Calculations on rhombohedral Sc3PO7 (R3m, rhombohedral) with MACE-MPA-0 (machine-learned potential) yield a V/N of 13.5 Å3/atom. With DFT (PBE), we obtain for a sheet of WTe2 (+3% uniaxial strain in its plane, at right angles to a shortest lattice vector) a calculated electronic band gap of 0.00 eV. Calculations on rhombohedral BaMn6CoO12 (R-3, rhombohedral) with r2SCAN meta-GGA yield a max. atomic spin moment m_s of 3.840 μ_B. With MACE-MPA-0 (machine-learned potential), we obtain for rhombohedral ZrHfO4 (R-3m, rhombohedral) a V/N of 11.2 Å3/atom. With DFT (PBEsol), we obtain for trigonal LiCuFBr (P3m1, trigonal) (remark: without LO-TO splitting) a highest Γ-point phonon frequency of 515 cm^-1. With r2SCAN meta-GGA, we obtain for monoclinic potassium hexachlorotitanate (P2_1/c, monoclinic) (lattice fixed to that of K2SnCl6) (remark: doubtful) a m_e* of 3.55 m₀. Calculations on trigonal FeCo2Si6 (P-3m1, trigonal) (uniaxial [0001] strain of +2%) with r2SCAN+rVV10 yield an average DOS within approximately ±0.2 eV of the Fermi level of 0.499 states/eV per atom. Calculations on KLaZr2O6 (I-42m) with PBE0@PBE yield a calculated direct band gap of 6.441 eV. Calculations on ThRh2Si2 (I4/mmm) (-1.2% biaxial strain in the (100) plane) with DFT (PBEsol) (remark: without LO-TO splitting) yield a highest Γ-point phonon frequency of 436 cm^-1. With PET-MAD-S 1.6 (machine-learned potential), we obtain for cubic Cd2C (Fm-3m, cubic) a v_L (polycrystal) of 4.324 km/s, a transverse wave speed c_T in a polycrystalline solid of 2.214 km/s and a Debye temperature from elastic constants of 290.0 K. In experiments on unstrained GaAs (F-43m), the shear modulus is 48.7 GPa and the Young's modulus is 117 GPa. With DFT-LDA, we obtain for hexagonal gallium arsenide (P6_3mc, hexagonal) (lattice fixed to that of InAs) (remark: doubtful) a G_VRH of 31.05 GPa, a Hill Young's modulus E_H of 62.62 GPa, an elastic stiffness coefficient c11 of 64.93 GPa, an elastic stiffness coefficient c12 of 2.44 GPa, an elastic stiffness coefficient c13 of -3.81 GPa and an elastic stiffness coefficient c33 of 71.53 GPa. Calculations on trigonal SnBi4Te7 (P-3m1, trigonal) (biaxially strained by +1.2% in the (0001) plane) with GFN1-xTB (tight binding) yield a V/N of 29.6 Å3/atom. With r2SCAN+D3(BJ), we obtain for rhombohedral zinc silicon nitride (R3m, rhombohedral) a m_e* of 0.25 m₀. With r2SCAN meta-GGA, we obtain for zinc-blende MnSe (F-43m) (remark: not the ground state; without LO-TO splitting) a highest Γ-point phonon frequency of 208 cm^-1. With DFT (PBEsol), we obtain for a 2D form of tungsten disulfide (-1% in-plane biaxial strain) a harmonic average of the effective mass of holes over crystal directions of 0.421 m₀, a strain energy E_s of 3.553 meV atom⁻¹ and an avg. in-plane σ_2D (tension > 0) of -1.937 N/m. Calculations on rhombohedral LaScAl2O6 (R32, rhombohedral) with WC yield a harmonic average of the effective mass of holes over crystal directions of 0.984 m₀. Calculations on orthorhombic NiTaNbMo3 (Cmm2, orthorhombic) with PET-OMat-S (machine-learned potential) (remark: without LO-TO splitting) yield a highest Γ-point phonon frequency of 245 cm^-1. Calculations on TaNbN (Cm) (+1.6% biaxial strain in the (001) plane, other dimensions held) with DFT (PBE) yield an average DOS within approximately ±0.2 eV of the Fermi level of 0.402 states/eV per atom, a strain energy E_s of 12.87 meV atom⁻¹ and a mean in-plane normal stress in the tension-positive convention of 9.048 GPa. Calculations on Li8VO6 (R-3) with DFT (PBE) yield a calculated electronic band gap of 0.00 eV. Calculations on trigonal SrMg2Bi2 (P-3m1, trigonal) (uniaxial [11-20] strain of +1.2%) with DFT (PBEsol) yield a strain energy E_s of 0.717 meV atom⁻¹ and a uniaxial stress σ (positive in tension) of 0.672 GPa. With DFT (PBE), we obtain for AgInSn (Cm) (+2% biaxial strain in the (010) plane, other dimensions held) a calculated electronic band gap of 0.00 eV. Experimentally, WSSe (alloy, P63/mmc) has an optical gap of 1.77 eV (1 layer, micro-photoluminescence peak). With rVV10, we obtain for hexagonal WSSe (P-6m2, hexagonal) (lattice fixed to that of ReSSe) a calculated direct band gap of 1.288 eV. Calculations on cubic VNiSi (F-43m, cubic) with SevenNet-l3i5 (machine-learned potential) yield a bulk modulus B_0 of 265 GPa. Calculations on cubic Ca3Ga (Fm-3m, cubic) with r2SCAN+D4 yield an average DOS within approximately ±0.2 eV of the Fermi level of 0.678 states/eV per atom and a mean carrier speed at the Fermi energy of 3.895 10⁵ m/s.